First-principles data

## tetragonal GdCuOSe (P4/nmm)
PBEsol+U results
volume: 16.2 A^3/atom

## rhombohedral Ru3Co2Al5 (R-3m), external pressure of 12 GPa
r2SCAN meta-GGA results
density of electronic states g(E) within roughly 0.2 eV on either side of the Fermi level: 0.522 states/eV per atom

## tetragonal YCoGa5 (P4/mmm)
mBEEF results
density of electronic states g(E) within roughly 0.2 eV on either side of the Fermi level: 0.267 states/eV per atom

## orthorhombic Bi2TeO6 (Cmce), external pressure of 9 GPa
GGA-PBEsol results
reciprocal of the direction-averaged inverse hole effective mass: 4.105 mₑ
median optical transition energy E_med: 6.792 eV

## orthorhombic Sc4GeSe3 (Fmmm)
OFR2 results
calculated energy gap: 0.00 eV

## Ti2Rh2Co2ZnAl (P-4m2)
WC results
calculated energy gap: 0.00 eV

## monoclinic Cs3PSeS2 (Cm), Cm atomic arrangement with 33% mixed pairs
r2SCAN meta-GGA results
formation energy from the elements: -1.10 eV per atom

## YAlO2S (P4mm)
r2SCAN meta-GGA results
remark: doubtful
reciprocal of the direction-averaged inverse hole effective mass: 0.819 mₑ

## cubic BaLa2O4 (Fd-3m)
DD-RSH-CAM results
calculated direct gap Eg,dir: 6.035 eV

## tetragonal CaRuC (P4/nmm), external pressure of 4.5 GPa
HSE06 hybrid DFT results
calculated energy gap: 0.00 eV

## monoclinic Ba4Au2SbP (P2/m)
PBE0-1/3 results
calculated energy gap: 1.59 eV

## monoclinic AgSnGe2Te4 (P2/m)
PET-OMat-S (machine-learned potential) results
volume: 27.8 A^3/atom

## 2H-gallium phosphide, sheared by +3% between the [1-100] and [0001] axes
B1WC results
calculated energy gap: 2.15 eV
experiment: GaP (wurtzite, P63mc): band gap 2.13 eV (nanostructure, 4 K)

## rhombohedral C4F6 (R-3m), external pressure of 4.5 GPa
r2SCANh results
calculated direct gap Eg,dir: 7.223 eV

## ThS2 (P4/nmm)
GGA-PBEsol results
calculated direct gap Eg,dir: 0.376 eV

## MnCu2 (Pnma)
GGA-PBEsol results
calculated energy gap: 0.00 eV

## monoclinic CsBiF4 (C2)
HSE06 hybrid DFT results
remark: doubtful: it relaxed to a cell whose proportions differ from the given one's by over 8%
average electron effective mass: 1.25 mₑ

## hexagonal ditantalum nitride (P-31m), +2.4% uniaxial strain parallel to [1-100]
r2SCAN+SOC results
density of electronic states g(E) within roughly 0.2 eV on either side of the Fermi level: 0.343 states/eV per atom
strain energy per atom: 8.369 meV/atom
applied uniaxial stress (σ > 0 for tension): 8.552 GPa

## tetragonal Mn2Zr2CGe2 (I4/mmm)
DFT-LDA results
density of electronic states g(E) within roughly 0.2 eV on either side of the Fermi level: 0.683 states/eV per atom
spin polarisation of the electronic states near the Fermi level: -13.38 %
maximum local spin moment: 0.720 μB
MCA energy (positive for easy-axis anisotropy): 0.012 meV/atom
magnetocrystalline anisotropy energy density (positive for an easy axis): 0.141 MJ/m³
orbital contribution to the magnetic moment of the most magnetic element: 0.007 μB

## Ca2OsBiO6 (R-3)
GGA-PBEsol results
incompressibility: 129 GPa

## cubic FeIr3Ga4 (Im-3m)
r2SCAN meta-GGA results
density of electronic states g(E) within roughly 0.2 eV on either side of the Fermi level: 0.180 states/eV per atom

## Sc4CoCu3 (P4/mmm)
r2SCAN meta-GGA results
formation energy from the elements: -0.30 eV per atom

## rhombohedral V3Cr2C2N3 (R3m)
SevenNet-l3i5 (machine-learned potential) results
formation energy from the elements: -0.59 eV per atom

## tetragonal Sr2Ca2Sb2Se (I4/mmm)
PBEsol0 results
calculated direct gap Eg,dir: 2.082 eV